Computed values

Compound & Space group & Case & Method & Remark & Volume per atom [Å³/atom] & experiment \\
\hline
Ag4SiGeS2Te4 & No. 8 & 1 + 1 superlattice & PBEsol & - & 26.4 & - \\
Nb2Co3Si & P63/mmc & - & MACE-MPA-0 (machine-learned potential) & - & 12.8 & - \\
niobium diarsenide & No. 12 & - & r²SCAN & - & 18.2 & volume 18.01 Å³/atom (295 K, diffraction) \\
Ca4SrBa3Si4 & No. 6 & - & PBEsol & - & 31.3 & - \\
AgFeCo8 & No. 10 & 1 + 1 superlattice & PBEsol & - & 11.2 & - \\
Hf2Ta2WRu & P4/mmm & 1 + 1 superlattice & MACE-MPA-0 (machine-learned potential) & - & 18.2 & - \\
V2LaSi2C & No. 123 & - & PBEsol & - & 15.1 & - \\
GaAlCu2S4 & No. 82 & 1 + 1 superlattice & PBEsol+D3(BJ) & - & 17.9 & - \\
Co3RuTaTi & No. 160 & - & HSE06 & - & 12.8 & - \\
bismuth niobate & No. 36 & - & SevenNet-l3i5 (machine-learned potential) & - & 14.6 & BiNbO4 (P-1): volume 13.55 Å³/atom (diffraction) \\
NbSeS & R3m & 1 + 1 superlattice & LDA & - & 19.2 & - \\
HfZnO3 & No. 161 & - & r²SCAN & doubtful: two programs disagree under PBEsol & 11.5 & - \\
AuAg & No. 129 & 2 + 2 superlattice & MACE-MPA-0 (machine-learned potential) & - & 18.2 & - \\
Bi2TaVO8 & P2/c & 2 + 2 superlattice & SevenNet-0 (machine-learned potential) & - & 15.5 & - \\
Rh2Ti3Zr3Hf4 & No. 166 & 1 + 1 superlattice & PBEsol & - & 18.9 & - \\
Ba3SSe2 & P-3m1 & - & PBEsol & - & 34.2 & - \\
HgZnMg4As4 & No. 156 & 1 + 1 superlattice & r²SCAN & - & 20.8 & - \\
Rh2IrCoMo2Ta2 & No. 47 & 2 + 2 superlattice & HSE12 & - & 14.5 & - \\
Ni2Co2Nb3Ta & No. 8 & 2 + 2 superlattice & HSE06 & - & 14.1 & - \\
ZnPt2Ca2 & No. 71 & - & PBEsol & - & 20.4 & - \\
Pd3Co & No. 194 & - & PBEsol & - & 13.8 & - \\
Al2Rh & No. 225 & - & MACE-MPA-0 (machine-learned potential) & - & 16.8 & - \\
EuRbO2 & No. 166 & - & MACE-MPA-0 (machine-learned potential) & - & 18.5 & volume 17.98 Å³/atom (diffraction) \\
AlSc2 & No. 194 & - & PBEsol & - & 20.7 & - \\
RhV & No. 65 & - & PET-OMat-S (machine-learned potential) & - & 13.7 & RhV (P4/mmm): volume 13.58 Å³/atom (diffraction) \\
W2HfN & No. 129 & - & r²SCAN & - & 13.9 & - \\
ordered Cd0.5Hg0.5S & No. 123 & 3 + 3 superlattice & CHGNet 0.3.0 (machine-learned potential) & doubtful: it relaxed to a cell whose proportions differ from the given one's by over 8% & 22.3 & - \\
InTi6Hf & No. 187 & - & PET-OMat-S (machine-learned potential) & - & 18.5 & - \\
L12 Rh3Ta & - & - & SevenNet-0 (machine-learned potential) & - & 14.9 & volume 14.38 Å³/atom (diffraction) \\
Ir5Cu5In2 & No. 13 & 2 + 2 superlattice & PBEsol & - & 14.2 & - \\
Ir2CoSi2 & No. 164 & - & HSE06 & - & 13.1 & - \\
Al2In2PNSb2 & No. 25 & 1 + 1 superlattice & r²SCAN & - & 23.8 & - \\